Calculated properties

Ge$_{2}$STe [Cm] was studied in DFT (LDA), where its calculated E$_{g}$ equals 0.48 eV.

Fe$_{4}$CoCuNi$_{2}$ [P4/mmm] (1 + 1 superlattice) was studied in DFT-PBEsol, where its net magnetic moment μ equals 1.65 μ_B/atom.

WVSeSTe$_{2}$ [P3m1] (1 + 1 superlattice) was studied in DFT (LDA), where its formation enthalpy equals -0.50 eV atom⁻¹.

Within RPBE, HfTiCN [P$\bar{6}$m2] (4 + 4 superlattice) (remark: doubtful: it includes the strain energy of another functional's geometry) is found to have a formation enthalpy of -1.01 eV atom⁻¹.

FeCoSb2PS [Pm] (1 + 1 superlattice) was studied in PET-OMat-S (machine-learned potential), where its volume equals 17.0 Å3/atom.

Within SevenNet-l3i5 (machine-learned potential), PdPtTe$_{2}$Se$_{2}$ [P3m1] (1 + 1 superlattice) (remark: doubtful: it relaxed to a cell whose proportions differ from the given one's by over 8%) is found to have an elastic tensor component C$_{44}$ of 11.65 GPa, a ν (Hill average) of 0.331, a longitudinal wave velocity of the polycrystalline aggregate of 2.403 km s⁻¹, a transverse sound velocity v$_{t}$ of the polycrystalline aggregate of 1.209 km s⁻¹ and a Debye temperature from elastic wave velocities of 139.5 K.

A sheet of GeBi$_{2}$SeTe$_{3}$ (two layers, parallel, Se over Bi) was studied in r²SCAN+rVV10 (remark: doubtful), where its electron work function equals 4.10 eV.

Within PBE+D3(BJ), a sheet of Ga$_{2}$TeSe (two layers, turned 180°, Se over a hollow) (remark: doubtful) is found to have an ionization potential of 4.80 eV.

PtAg$_{2}$Au$_{2}$ [P2/c] (2 + 2 superlattice) was studied in DFT-PBEsol, where its average distance from Au to its 12 nearest neighbors equals 2.853 Å and its average distance from Ag to its 12 nearest neighbors equals 2.848 Å.

Within PET-MAD-S 1.6 (machine-learned potential), InGaAsBi [Pmm2] is found to have a volume of 30.1 Å3/atom.

CaF2-type cobalt disilicide was studied in rSCAN, where its N(E) within ~0.4 eV of E$_{F}$ equals 0.329 states/eV per atom.

A sheet of In$_{2}$SeS (two layers, parallel, Se over S) was studied in r²SCAN+D4, where its calculated E$_{g}$ equals 1.76 eV.

NiAuMgZn [P4/mmm] (1 + 1 superlattice) was studied in MACE-MPA-0 (machine-learned potential), where its formation enthalpy equals -0.28 eV atom⁻¹.

Within DFT-PBE, a sheet of SnBiSbS$_{4}$ (remark: doubtful) is found to have an ionization potential of 5.85 eV.

HfSeS [P3m1] (3 + 3 superlattice) was studied in PET-OMAD-S+D3(BJ) (machine-learned potential), where its modulus of rigidity (Hill average) equals 33.10 GPa, its Young's modulus (Voigt–Reuss–Hill average) equals 79.96 GPa and its ν (Hill average) equals 0.208.

tetragonal Sn4TeSSe2 [P4/mmm] (3 + 3 superlattice) was studied in DFT-PBEsol, where its formation enthalpy equals -0.42 eV atom⁻¹.

InAlAsP [Pmm2] was studied in GW (G0W0@PBE), where its calculated E$_{g}$ equals 1.51 eV.

InAlAsBi [Pmm2] was studied in PET-OMAD-S (machine-learned potential), where its bulk modulus B$_{0}$ equals 47 GPa.

Within rSCAN, a sheet of nickel dibromide is found to have a maximum atom-resolved spin moment of 1.535 μB.

Within DFT (LDA), anatase TiO2 [I41/amd] is found to have a volume of 11.1 Å3/atom. Experimentally, it has a volume of 11.17 Å³/atom (diffraction).

Within MACE-MPA-0 (machine-learned potential), HfTiN$_{2}$ [P$\bar{6}$m2] is found to have a volume of 10.6 Å3/atom.

A sheet of MoTe2 (two layers, turned 180°, Te over Mo) was studied in rev-vdW-DF2, where its CBM depth below vacuum equals 4.08 eV.

Within DFT-r2SCAN, a sheet of TiSSe (two layers, turned 180°, Se over S) is found to have a N(E) within ~0.2 eV of E$_{F}$ of 0.186 states/eV per atom.

In$_{3}$Ga$_{3}$P$_{5}$As [Cm] (1 + 1 superlattice) was studied in MACE-MPA-0+D3(BJ) (machine-learned potential), where its transverse sound velocity v$_{t}$ of the polycrystalline aggregate equals 2.711 km s⁻¹ and its Debye temperature from elastic wave velocities equals 314.7 K.

Within DFT-PBEsol, SiGe [Pmma] (2 + 2 superlattice) is found to have a volume of 21.4 Å3/atom.

Within revPBE, AlInGa2SbAs3 [R3m] (1 + 1 superlattice) (remark: doubtful: it includes the strain energy of another functional's geometry) is found to have a formation enthalpy of -0.26 eV atom⁻¹.

Within DFT-PBEsol, Al$_{4}$SbAs$_{3}$ [P3m1] is found to have a volume of 24.4 Å3/atom.

Within DFT-PBE, Zn$_{3}$Cd$_{3}$S$_{2}$Se$_{2}$Te$_{2}$ [Pc] (2 + 2 superlattice) is found to have a formation enthalpy of -0.58 eV atom⁻¹.

Within DFT (LDA), FeRuCo$_{2}$Ni$_{2}$ [Pc] (2 + 2 superlattice) is found to have a net magnetic moment μ of 1.03 μ_B/atom.

CdZnSeS [R3m] was studied in Stillinger-Weber (force field), where its volume equals 23.6 Å3/atom.

Zr$_{2}$NiPtGe$_{2}$ [P$\bar{4}$m2] (4 + 4 superlattice) was studied in PET-OMat-S (machine-learned potential), where its formation enthalpy equals -0.87 eV atom⁻¹.

Within PBE+D3(BJ)+SOC, a sheet of GaCBr (two layers, parallel, Br over C) (remark: doubtful) is found to have a N(E) within ~0.2 eV of E$_{F}$ of 0.135 states/eV per atom.